{"formula": "MgTl₂S₄", "sg": "R-3m, No. 166", "xc": "HSE06+D3(BJ)", "minimum optical phonon frequency ω_min at the Γ point (imaginary modes negative) [cm⁻¹]": 23.36}
{"formula": "NaPtO6I", "sg": "P312", "xc": "HSE06", "theoretical minimum direct band gap [eV]": 3.937}
{"formula": "SbSeI (antimony selenoiodide)", "sg": "P3m1, No. 156", "xc": "HSE06+D3(BJ)", "theoretical minimum direct band gap [eV]": 1.579}
{"formula": "CaZnBi", "sg": "I4/mmm, No. 139", "xc": "PBEsol", "density of states N(E) averaged over approximately EF ± 0.2 eV [states/eV per atom]": 0.290}
{"formula": "KTlS", "sg": "P3m1", "xc": "MACE-MPA-0 (machine-learned potential)", "isotropic shear modulus μ (Hill approximation) [GPa]": 7.12, "polycrystalline Young's modulus (Hill) [GPa]": 18.66, "elastic modulus C11 [GPa]": 26.42, "elastic modulus C12 [GPa]": 9.12, "elastic modulus C13 [GPa]": 12.26, "elastic modulus C33 [GPa]": 29.11}
{"formula": "InPS2Se2", "sg": "P1", "xc": "PET-OMAD-S (machine-learned potential)", "mean atomic volume [Å³ per atom]": 25.6}
{"formula": "Mg₂ZrPt₃", "sg": "P4/mmm, No. 123", "case": "on the lattice of Mg2TaPt3", "xc": "r2SCAN", "average distance from each atom to its closest neighbor [Å]": 2.749, "avg. NN distance at the Zr site (12 neighbors) [Å]": 2.882}
{"formula": "trigonal silver dicyanamide", "sg": "P3₁21, No. 152", "case": "+1% uniaxial strain along [1-100]", "xc": "LC-ωPBE+SOC", "theoretical VBM–CBM gap [eV]": 9.56}
{"formula": "TaPt₂SSe₅", "sg": "P3m1, No. 156", "xc": "rVV10", "density of states N(E) averaged over approximately EF ± 0.2 eV [states/eV per atom]": 0.304, "isotropic shear modulus μ (Hill approximation) [GPa]": 25.74, "polycrystalline Young's modulus (Hill) [GPa]": 65.00, "elastic modulus C11 [GPa]": 136.7, "elastic modulus C12 [GPa]": 42.86, "elastic modulus C13 [GPa]": 25.68}
{"formula": "ScTaO4", "sg": "Pnc2", "xc": "MACE-MPA-0+D3(BJ) (machine-learned potential)", "remark": "without LO-TO splitting", "highest Γ-point phonon frequency [cm⁻¹]": 840}
{"formula": "CsAuC₂", "sg": "P4₂/mmc, No. 131", "xc": "r2SCAN-L", "ΔHf [eV atom⁻¹]": 0.03}
{"formula": "GaAs (gallium arsenide)", "sg": "P4₂/mnm, No. 136", "xc": "WC", "mean atomic volume [Å³ per atom]": 24.3, "expt.": "GaAs (F-43m): volume = 22.59 Å³/atom (diffraction)"}
{"formula": "Ag₃Sb₁₁", "sg": "Cm, No. 8", "xc": "TM", "remark": "doubtful", "electron effective mass m* [m_0]": 0.27}
{"formula": "MnRuNiAl", "sg": "F-43m, No. 216", "case": "+0.75% uniaxial strain along [001]", "xc": "SCAN+rVV10", "density of states N(E) averaged over approximately EF ± 0.2 eV [states/eV per atom]": 0.477, "⟨vF⟩ [10⁵ m/s]": 1.719, "spin polarization around the Fermi energy [%]": 82.85, "largest local magnetic moment (spin contribution) [Bohr magnetons]": 3.418, "strain energy Es [meV per atom]": 0.433, "uniaxial tensile stress (negative in compression) [GPa]": 1.721}
{"formula": "Si₂GeC", "sg": "C2/m, No. 12", "xc": "HSE06", "theoretical VBM–CBM gap [eV]": 0.00}
{"formula": "TaFe₃Ni₂", "sg": "Fmm2, No. 42", "xc": "r2SCAN", "remark": "without LO-TO splitting", "highest Γ-point phonon frequency [cm⁻¹]": 378}
{"formula": "Zr₃CoNi₂Ga₃", "sg": "P-62m, No. 189", "case": "on the lattice of Zr3CoNi2Al3", "xc": "r2SCAN", "density of states N(E) averaged over approximately EF ± 0.2 eV [states/eV per atom]": 0.623}
{"formula": "Ag3PO4", "sg": "P-3m1", "case": "-0.5% uniaxial strain along [11-20]", "xc": "DD-PBE0", "theoretical VBM–CBM gap [eV]": 2.40}
{"formula": "Rb2KTlI4", "sg": "P2/m", "case": "-2.4% uniaxial strain along [100]", "xc": "r2SCAN", "mean atomic volume [Å³ per atom]": 47.1}
{"formula": "HfZrSn", "sg": "P4/nmm, No. 129", "xc": "MACE-MPA-0 (machine-learned potential)", "isotropic shear modulus μ (Hill approximation) [GPa]": 33.91, "polycrystalline Young's modulus (Hill) [GPa]": 91.66, "elastic modulus C11 [GPa]": 118.8, "elastic modulus C12 [GPa]": 101.4, "elastic modulus C13 [GPa]": 79.67, "elastic modulus C33 [GPa]": 171.8}
{"formula": "chalcopyrite ZnGeP2", "sg": "I-42d", "xc": "PET-OMAD-S+D3(BJ) (machine-learned potential)", "mean atomic volume [Å³ per atom]": 19.1, "expt.": "volume = 20.05 Å³/atom (diffraction)"}
{"formula": "RhCu₂Mg₃", "sg": "P4/mmm, No. 123", "xc": "TPSS", "remark": "doubtful: it includes the strain energy of another functional's geometry", "ΔHf [eV atom⁻¹]": -0.18}
{"formula": "Ba₂Nb₂Se₂OF₂", "sg": "I4/mmm, No. 139", "xc": "PBEsol+DMFT", "largest persistent d-electron local moment in the paramagnet [Bohr magnetons]": 0.573, "maximum instantaneous local moment of a d shell [Bohr magnetons]": 1.705, "quasiparticle mass enhancement 1/Z": 1.576}
{"formula": "CsRbV₂N₄", "sg": "F-43m, No. 216", "xc": "r2SCAN", "remark": "doubtful: two programs disagree under PBEsol", "mean electronic dielectric constant ε∞": 12.70, "static refractive index n(0) averaged over directions": 3.563}